Simulation summary

- SbVTe₄, two-dimensional structure, +3% uniaxial strain in its plane, at right angles to a shortest lattice vector: PBE (remark: doubtful) strain energy Es 5.880 meV per atom
- MgZnO2 (R3m): PBEsol lowest ω_opt(Γ) (< 0 if imaginary) 115.9 cm⁻¹, mean clamped-ion dielectric constant 3.867
- C (Fmmm): LDA atomic volume 8.4 A^3/atom; vs experimental value: volume = 8.74 Å³/atom (diffraction)
- MnCoP (Pnma), -1.5% biaxial strain in the (100) plane: PET-OMat-S (machine-learned potential) strain energy Es 5.787 meV per atom, mean in-plane stress (negative in compression) -5.585 GPa
- delta′-LiAl₃ (Pm3̄m): PET-OMat-S (machine-learned potential) atomic volume 16.3 A^3/atom
- KBe₃CoF₉ (P6̄c2): PBE+U heat of formation -3.27 eV/atom
- ThSbSe (P4/nmm), on the lattice of ThSbTe: SevenNet-0 (machine-learned potential) G_VRH 17.11 GPa, modulus of elasticity (Hill average) 45.98 GPa, elastic stiffness coefficient c11 65.98 GPa, elastic stiffness coefficient c12 41.29 GPa, elastic stiffness coefficient c13 36.64 GPa, elastic stiffness coefficient c33 81.00 GPa
- Cd₂HgSe₃ (P3m1): PBEsol G_VRH 14.67 GPa, modulus of elasticity (Hill average) 40.23 GPa, elastic stiffness coefficient c11 76.73 GPa, elastic stiffness coefficient c12 42.38 GPa, elastic stiffness coefficient c13 37.43 GPa, elastic stiffness coefficient c33 80.35 GPa
- Ca₂SnTeO₆ (C2/m): PBE average distance from the Sn site to its 6 nearest neighbors 2.107 Å
- EuTiO3 (Pm-3m), +2% uniaxial strain along [110]: PBE density 6.728 g/cc, mean nearest-neighbour distance 2.125 Å, minimum first-shell coordination distance d_min of O 1.956 Å, distance from O to its farthest first-shell neighbor 1.978 Å, mean transverse normal strain -0.521 %; vs experimental value: unstrained EuTiO3 (perovskite type, Pm-3m): density = 6.952 g/cm³ (X-ray cell volume)
- CoNiB (Fmmm), at 16 GPa: MACE-MPA-0 (machine-learned potential) atomic volume 8.2 A^3/atom
- Hg₃Pb₂SiCl₁₈, two-dimensional structure: HSE06@PBE computed Eg^dir 2.511 eV
- Cd2Be2S3Se (Pmm2): LDA heat of formation -0.78 eV/atom
- W6ZnSiSe6 (P-6): GFN1-xTB (tight binding) (remark: without LO-TO splitting) highest phonon wavenumber at q = 0 (without LO–TO splitting) 256 cm⁻¹
- Mg₃CdO₄ (Pm3̄m), -0.5% biaxial strain in the (111) plane: AM05 atomic volume 10.6 A^3/atom
- Hf2N2IBr, sheet: r2SCAN+rVV10 computed band gap 1.24 eV
- hexagonal ε-NbN, started as P63/mmc: MACE-MPA-0 (machine-learned potential) energy relative to the WC-type phase 89.58 meV per atom
- α-Al₂O₃ (R3̄c): PBE effective mass of electrons 0.37 m0
- rock-salt VC (Fm3̄m), +1.6% biaxial strain in the (001) plane: r²SCAN density of states within about 0.2 eV of the Fermi energy 0.562 states/eV per atom, average band velocity magnitude at EF 4.726 10⁵ m/s, strain energy Es 10.20 meV per atom, mean in-plane stress (negative in compression) 10.89 GPa
- Hf₂Si₂SeS (P4mm): PBE atomic volume 17.6 A^3/atom
- Co₂PtNi₂ (R3m): EAM (force field) lowest ω_opt(Γ) (< 0 if imaginary) 57.46 cm⁻¹
- Al₂NP (R3m), +1.6% uniaxial strain along [1-100]: r2SCAN+D3(BJ)-ATM atomic volume 15.0 A^3/atom
- LaScIn₆ (P4/mmm), +3.6% biaxial strain in the (001) plane, other dimensions held: PBEsol mean in-plane stress (negative in compression) 4.345 GPa
- PbZrO₃ (Cmcm): PET-OMat-S (machine-learned potential) atomic volume 14.4 A^3/atom; vs experimental value: PbZrO3 (Pbam): volume = 14.27 Å³/atom (100 K, diffraction)
- TaSiC₂ (P6₃mc): PBE density of states within about 0.2 eV of the Fermi energy 0.345 states/eV per atom
- ScGa2AlO6 (R3): PBEsol atomic volume 9.9 A^3/atom
- HfPdSe₄ (P2/m), +3% biaxial strain in the (100) plane: rev-vdW-DF2 (remark: doubtful) density of states within about 0.2 eV of the Fermi energy 0.267 states/eV per atom
- MgHgS₂ (R3m): PBEsol atomic volume 23.9 A^3/atom
- Ba₂VO₄ (P2₁/c): PBE+U atomic volume 18.0 A^3/atom
- CsAg3O2 (P-3m1): MACE-MPA-0 (machine-learned potential) (remark: without LO-TO splitting) highest phonon wavenumber at q = 0 (without LO–TO splitting) 491 cm⁻¹
- Au₂Ga₃Al₃ (P4̄m2): PBEsol density of states within about 0.2 eV of the Fermi energy 0.345 states/eV per atom
- Cd₄S₃Se (Pm): Stillinger-Weber (force field) atomic volume 25.5 A^3/atom